Calculations on Pd(AsF6)2 (P-1) with r²SCAN+rVV10 shifted to the HSE06 gap yield a static refractive index n(0) of 1.53, a high-frequency relative permittivity of 2.36, a refractive index at a wavelength of 589 nm of 1.56, a birefringence Δn at long wavelengths of 0.082, a 589 nm birefringence of 0.097 and an Abbe no. of 26.
With r²SCAN shifted to the HSE06 gap, we obtain for Ba4 Li1 O12 Pu3 (C2/m, monoclinic) a static refractive index n(0) of 2.05, a high-frequency relative permittivity of 4.21, a refractive index at a wavelength of 589 nm of 2.11, a birefringence Δn at long wavelengths of 0.053, a 589 nm birefringence of 0.091 and an absorption threshold for vertical transitions at α = 1 μm⁻¹ of 3.01 eV.
With r²SCAN+rVV10 shifted to the HSE06 gap, we obtain for ordered Cs<sub>0.625</sub>Rb<sub>0.375</sub>Br (R-3m, rhombohedral) a static refractive index n(0) of 1.61, a high-frequency relative permittivity of 2.61, a refractive index at a wavelength of 589 nm of 1.64, a birefringence Δn at long wavelengths of 0.001, a 589 nm birefringence of 0.001 and an Abbe no. of 38.
With r²SCAN shifted to the HSE06 gap, we obtain for Na3Ag3ZnCl8 (R-3m) a static refractive index n(0) of 1.77, a high-frequency relative permittivity of 3.13, a refractive index at a wavelength of 589 nm of 1.80, a birefringence Δn at long wavelengths of 0.023, a 589 nm birefringence of 0.025 and an Abbe no. of 40.
Calculations on Mg2PuOsO8 (Cmmm) with r²SCAN shifted to the HSE06 gap yield a static refractive index n(0) of 2.56, a high-frequency relative permittivity of 6.55, a refractive index at a wavelength of 589 nm of 2.88, a birefringence Δn at long wavelengths of 0.543, a 589 nm birefringence of 0.925 and an absorption threshold for vertical transitions at α = 1 μm⁻¹ of 1.60 eV.
With r²SCAN shifted to the HSE06 gap, we obtain for Li1 Na1 O2 Pd1 (Imm2, orthorhombic) a static refractive index n(0) of 2.03, a high-frequency relative permittivity of 4.13, a refractive index at a wavelength of 589 nm of 2.11, a birefringence Δn at long wavelengths of 0.241, a 589 nm birefringence of 0.266 and an Abbe no. of 19.
Calculations on Li3 S4 U1 (I4/mmm, tetragonal) with r²SCAN shifted to the HSE06 gap yield a static refractive index n(0) of 2.50, a high-frequency relative permittivity of 6.26, a refractive index at a wavelength of 589 nm of 2.76, a birefringence Δn at long wavelengths of 0.144, a 589 nm birefringence of 0.149 and an absorption threshold for vertical transitions at α = 1 μm⁻¹ of 2.49 eV.
With r²SCAN shifted to the HSE06 gap, we obtain for hydroxylborite (Mg<sub>3</sub>(BO<sub>3</sub>)(OH)<sub>3</sub>) a static refractive index n(0) of 1.59, a high-frequency relative permittivity of 2.52, a refractive index at a wavelength of 589 nm of 1.60, a birefringence Δn at long wavelengths of 0.036, a 589 nm birefringence of 0.036 and an Abbe no. of 70.
With r²SCAN shifted to the HSE06 gap, we obtain for Na3 O3 P1 Se1 (R3c, rhombohedral) a static refractive index n(0) of 1.73, a high-frequency relative permittivity of 3.00, a refractive index at a wavelength of 589 nm of 1.76, a birefringence Δn at long wavelengths of 0.127, a 589 nm birefringence of 0.141 and an Abbe no. of 33.
Calculations on ordered KI<sub>0.75</sub>Cl<sub>0.25</sub> (Cmmm, orthorhombic) with r²SCAN+rVV10 shifted to the HSE06 gap yield a static refractive index n(0) of 1.69, a high-frequency relative permittivity of 2.85, a refractive index at a wavelength of 589 nm of 1.72, a birefringence Δn at long wavelengths of 0.003, a 589 nm birefringence of 0.003 and an Abbe no. of 30.
With r²SCAN+rVV10 shifted to the HSE06 gap, we obtain for RbCaZnCl5 (C2/c) a static refractive index n(0) of 1.64, a high-frequency relative permittivity of 2.68, a refractive index at a wavelength of 589 nm of 1.66, a birefringence Δn at long wavelengths of 0.018, a 589 nm birefringence of 0.019 and an Abbe no. of 46.
Calculations on In2 S2 Se2 Sr1 (Cccm, orthorhombic) with r²SCAN+rVV10 shifted to the HSE06 gap yield a static refractive index n(0) of 2.40, a high-frequency relative permittivity of 5.78, a refractive index at a wavelength of 589 nm of 2.56, a birefringence Δn at long wavelengths of 0.252, a 589 nm birefringence of 0.306 and an Abbe no. of 11.
With r²SCAN+rVV10 shifted to the HSE06 gap, we obtain for Zn2Br3Cl (Pmm2) a static refractive index n(0) of 1.87, a high-frequency relative permittivity of 3.49, a refractive index at a wavelength of 589 nm of 1.91, a birefringence Δn at long wavelengths of 0.028, a 589 nm birefringence of 0.032 and an Abbe no. of 32.
Calculations on B12 Mg1 Sr1 (P4/mmm, tetragonal) with r²SCAN shifted to the HSE06 gap yield a static refractive index n(0) of 2.80, a high-frequency relative permittivity of 7.87, a refractive index at a wavelength of 589 nm of 3.06, a birefringence Δn at long wavelengths of 0.010, a 589 nm birefringence of 0.014 and an absorption threshold for vertical transitions at α = 1 μm⁻¹ of 2.49 eV.
With r²SCAN+U shifted to the HSE06 gap, we obtain for ErFeO<sub>3</sub> orthoferrite a static refractive index n(0) of 2.17, a high-frequency relative permittivity of 4.70, a refractive index at a wavelength of 589 nm of 2.25, a birefringence Δn at long wavelengths of 0.052, a 589 nm birefringence of 0.060 and an Abbe no. of 19.
Calculations on CaCu(SeO3)2 (C2/c) with r²SCAN shifted to the HSE06 gap yield a static refractive index n(0) of 1.84, a high-frequency relative permittivity of 3.39, a refractive index at a wavelength of 589 nm of 1.88, a birefringence Δn at long wavelengths of 0.193, a 589 nm birefringence of 0.217 and an Abbe no. of 34.
With r²SCAN+rVV10 shifted to the HSE06 gap, we obtain for Fr2NaTmCl6 (Fm-3m) (remark: 4f levels left out) a static refractive index n(0) of 1.71, a high-frequency relative permittivity of 2.91, a refractive index at a wavelength of 589 nm of 1.73, an Abbe no. of 47, an absorption threshold for vertical transitions at α = 1 μm⁻¹ of 6.88 eV and a theoretical absorption onset relative to the band gap of 0.14 eV.
Calculations on C<sub>9</sub>H<sub>14</sub>ClN<sub>3</sub>O<sub>3</sub> (P2<sub>1</sub>, monoclinic) with r²SCAN+rVV10 shifted to the HSE06 gap yield a static refractive index n(0) of 1.70, a high-frequency relative permittivity of 2.90, a refractive index at a wavelength of 589 nm of 1.73, a birefringence Δn at long wavelengths of 0.248, a 589 nm birefringence of 0.284 and an Abbe no. of 29.
With r²SCAN shifted to the HSE06 gap, we obtain for S1 Zn1 (P3m1, trigonal) a static refractive index n(0) of 2.28, a high-frequency relative permittivity of 5.21, a refractive index at a wavelength of 589 nm of 2.37, a birefringence Δn at long wavelengths of 0.002, a 589 nm birefringence of 0.002 and an Abbe no. of 20. When S1 Zn1 (F-43m) is measured, the refractive index is 2.37 (at 589 nm). When S1 Zn1 (phase not stated) is measured, the electronic permittivity is 5.2 (optical dielectric constant). When S1 Zn1 (wurtzite, P63mc) is measured, the size of the birefringence is 0.004 (single crystal, at 1400 nm).
With r²SCAN shifted to the HSE06 gap, we obtain for B2 K2 O6 Pu1 (R-3m, rhombohedral) a static refractive index n(0) of 1.74, a high-frequency relative permittivity of 3.03, a refractive index at a wavelength of 589 nm of 1.77, a birefringence Δn at long wavelengths of 0.119, a 589 nm birefringence of 0.141 and an Abbe no. of 27.
With r²SCAN+rVV10 shifted to the HSE06 gap, we obtain for ordered CaBr<sub>0.5</sub>Cl<sub>1.5</sub> (R-3m, rhombohedral) a static refractive index n(0) of 1.69, a high-frequency relative permittivity of 2.86, a refractive index at a wavelength of 589 nm of 1.71, a birefringence Δn at long wavelengths of 0.032, a 589 nm birefringence of 0.033 and an Abbe no. of 44.
Calculations on HgCd4Te5 (R3m) with r²SCAN shifted to the HSE06 gap with spin–orbit coupling yield a static refractive index n(0) of 2.88, a high-frequency relative permittivity of 8.31, a refractive index at a wavelength of 589 nm of 3.14, a birefringence Δn at long wavelengths of 0.055, a 589 nm birefringence of 0.068 and an absorption threshold for vertical transitions at α = 1 μm⁻¹ of 0.78 eV.
With r²SCAN shifted to the HSE06 gap, we obtain for TlAgMg2F6 (Fm-3m) a static refractive index n(0) of 1.69, a high-frequency relative permittivity of 2.87, a refractive index at a wavelength of 589 nm of 1.72, an Abbe no. of 36, an absorption threshold for vertical transitions at α = 1 μm⁻¹ of 5.13 eV and a theoretical absorption onset relative to the band gap of 1.13 eV.
Calculations on cubic Na<sub>3</sub>Bi with r²SCAN+rVV10 shifted to the HSE06 gap yield a static refractive index n(0) of 3.55, a high-frequency relative permittivity of 12.6, a refractive index at a wavelength of 589 nm of 4.48, an absorption threshold for vertical transitions at α = 1 μm⁻¹ of 0.37 eV, a theoretical absorption onset relative to the band gap of 0.19 eV and an absorption threshold for vertical transitions at α = 10 μm⁻¹ of 1.82 eV.
With r²SCAN shifted to the HSE06 gap, we obtain for La3 O7 Ta1 (Cmmm, orthorhombic) a static refractive index n(0) of 2.03, a high-frequency relative permittivity of 4.12, a refractive index at a wavelength of 589 nm of 2.07, a birefringence Δn at long wavelengths of 0.028, a 589 nm birefringence of 0.030 and an Abbe no. of 36.
With r²SCAN+rVV10 shifted to the HSE06 gap, we obtain for Cl4 Cu2 Rb1 Tl1 (I222, orthorhombic) a static refractive index n(0) of 1.89, a high-frequency relative permittivity of 3.57, a refractive index at a wavelength of 589 nm of 1.94, a birefringence Δn at long wavelengths of 0.016, a 589 nm birefringence of 0.019 and an Abbe no. of 22.
Calculations on Br1 Eu1 O3 Ti1 (C2/m, monoclinic) with r²SCAN shifted to the HSE06 gap yield a static refractive index n(0) of 2.12, a high-frequency relative permittivity of 4.50, a refractive index at a wavelength of 589 nm of 2.26, a birefringence Δn at long wavelengths of 0.110, a 589 nm birefringence of 0.153 and an absorption threshold for vertical transitions at α = 1 μm⁻¹ of 2.62 eV.
Calculations on C1 Cl18 Li1 W6 (P1, triclinic) with r²SCAN+U shifted to the HSE06 gap yield a static refractive index n(0) of 2.33, a high-frequency relative permittivity of 5.44, a refractive index at a wavelength of 589 nm of 2.36, a birefringence Δn at long wavelengths of 0.123, a 589 nm birefringence of 0.120 and an absorption threshold for vertical transitions at α = 1 μm⁻¹ of 1.08 eV.
Calculations on perovskite KCoF<sub>3</sub> with r²SCAN+U shifted to the HSE06 gap yield a static refractive index n(0) of 1.50, a high-frequency relative permittivity of 2.25, a refractive index at a wavelength of 589 nm of 1.51, an Abbe no. of 74, an absorption threshold for vertical transitions at α = 1 μm⁻¹ of 6.21 eV and a theoretical absorption onset relative to the band gap of 1.14 eV. Experiment gives it a refractive index of 1.468 (powder, at 589 nm, grain immersion) and an electronic permittivity of 2.18 (infrared reflectivity fit).
With r²SCAN shifted to the HSE06 gap, we obtain for alpha-CaAlF<sub>5</sub> a static refractive index n(0) of 1.38, a high-frequency relative permittivity of 1.91, a refractive index at a wavelength of 589 nm of 1.39, a birefringence Δn at long wavelengths of 0.004, a 589 nm birefringence of 0.004 and an Abbe no. of 120.
Calculations on Ca2TiVO6 (C2/m) with r²SCAN+U shifted to the HSE06 gap yield a static refractive index n(0) of 2.27, a high-frequency relative permittivity of 5.14, a refractive index at a wavelength of 589 nm of 2.39, a birefringence Δn at long wavelengths of 0.071, a 589 nm birefringence of 0.083 and an absorption threshold for vertical transitions at α = 1 μm⁻¹ of 2.40 eV.
With r²SCAN shifted to the HSE06 gap, we obtain for CaCuSiO4·H2O (P21/c) a static refractive index n(0) of 1.69, a high-frequency relative permittivity of 2.87, a refractive index at a wavelength of 589 nm of 1.72, a birefringence Δn at long wavelengths of 0.023, a 589 nm birefringence of 0.031 and an Abbe no. of 37. As measured, it has a refractive index of 1.709 (stringhamite, at 589 nm, least principal value).